compound & symmetry & system & theory & remark & result & experiment \\
\hline
Hf4Co7Ge6 & Im-3m & -1.5% biaxial strain in the (001) plane & PET-MAD-S 1.6 (machine-learned potential) & - & average volume per atom 13.6 Å3/atom & - \\
CoZn$_{2}$O$_{3}$ & Cmc2$_{1}$, #36 & spin-polarized, FM & GGA-PBEsol & doubtful & density of states within about 0.4 eV of the Fermi energy 0.326 states/eV per atom; electron spin polarization in an energy window around E$_{F}$ -92.39 % & - \\
InF3 & Pm-3m & -2.4% biaxial strain in the (001) plane & r²SCAN & - & average volume per atom 17.0 Å3/atom & unstrained InF3 (R-3c): volume = 15.19 Å³/atom (diffraction) \\
Mg$_{2}$SiO$_{4}$ & Fd$\bar{3}$m, #227 & - & r²SCAN & - & lowest optical phonon frequency at Γ (imaginary shown as negative) 213.3 cm^-1 & - \\
LaAgO2 & R-3m & - & r²SCAN & - & lowest optical phonon frequency at Γ (imaginary shown as negative) 84.82 cm^-1 & - \\
MoS$_{2}$ & - & 2D sheet, +1.6% equibiaxial in-plane strain & HSE06@PBE & - & calculated lowest direct bandgap 2.108 eV & - \\
TiO2-II & Pbcn & -1% biaxial strain in the (001) plane & GFN1-xTB (tight binding) & - & average volume per atom 9.0 Å3/atom & unstrained TiO2 (P42/mnm): volume = 10.41 Å³/atom (diffraction) \\
ordered PbTe$_{0.5}$S$_{0.5}$ & R$\bar{3}$m, #166 & biaxial ε$_{∥}$ = -1.5%, (0001) plane & PET-OMat-S (machine-learned potential) & - & lowest optical phonon frequency at Γ (imaginary shown as negative) 21.06 cm^-1 & - \\
Ca$_{2}$FeB$_{2}$O$_{6}$ & P2$_{1}$/c, #14 & - & r²SCAN & - & largest atomic spin magnetic moment 3.640 μB & - \\
In3GaSe2S2 & R3m & -1% biaxial strain in the (0001) plane & PBE+D3(BJ) & - & average volume per atom 26.1 Å3/atom & - \\
PtMoTe$_{4}$ & P$\bar{6}$m2, #187 & biaxial ε$_{∥}$ = +2%, (0001) plane & rev-vdW-DF2 & - & calculated energy gap 0.00 eV & - \\
CuInCr4S8 & F-43m & - & GGA-PBE & - & D$_{calc}$ 4.116 g cm⁻³; average nearest-neighbour interatomic distance 2.396 Å; unit-cell parameter a 10.12 Å; avg. NN distance at the In site (4 neighbors) 2.462 Å & a = 10.06 Å (A-site ordered cubic spinel, 300 K, synchrotron powder XRD) \\